Calculated properties

Mo₇Nb₈O₃₂Sb (space group No. 42); hybrid DFT (HSE06); V/N: 12.0 Å³/atom
C₂HfNb₂ (space group No. 166); DFT (r2SCAN); V/N: 13.5 Å³/atom
Ta12V36BeC12 (space group Pm), no spin; DFT (r2SCAN); V/N: 12.1 Å³/atom
In₄MgNi (space group No. 63); DFT (r2SCAN); V/N: 21.4 Å³/atom
cubic perovskite BaNbO3 (space group Pm-3m); DFT (r2SCAN); V/N: 13.8 Å³/atom; vs lab value: volume = 13.18 Å³/atom (diffraction)
V4O7 (space group P-1); r2SCAN+U; V/N: 10.2 Å³/atom; vs lab value: volume = 9.82 Å³/atom (diffraction)
Cd₄Mg₇PbS₁₆Zn₄ (space group No. 82); r2SCANh; V/N: 23.1 Å³/atom
Pd16ZnSi15 (space group Cm); DFT (r2SCAN); V/N: 14.8 Å³/atom
Ge₄V₅ (space group No. 19); DFT (r2SCAN); V/N: 14.7 Å³/atom
O₄SbTa (space group No. 52); hybrid DFT (HSE06); V/N: 13.7 Å³/atom; vs lab value: volume = 13.37 Å³/atom (diffraction)
V36Rh17AlC18 (space group P-6m2); DFT (r2SCAN); V/N: 11.4 Å³/atom
Ag₈CrCu₈Ge₇Hg₈S₃₂ (space group No. 82); DFT (r2SCAN); V/N: 21.4 Å³/atom
Br₂CdCsNO₃ (space group No. 194); r2SCAN+rVV10; V/N: 25.8 Å³/atom
SeSnY₂ (space group No. 141); r2SCAN+rVV10; V/N: 27.0 Å³/atom
ilmenite NaBiO3 (space group R-3); DFT (r2SCAN); V/N: 14.3 Å³/atom; vs lab value: volume = 14.30 Å³/atom (diffraction)
stibioclaudetite (SbAsO3) (space group P21/c); r2SCAN+rVV10; V/N: 15.9 Å³/atom; vs lab value: volume = 16.22 Å³/atom (diffraction)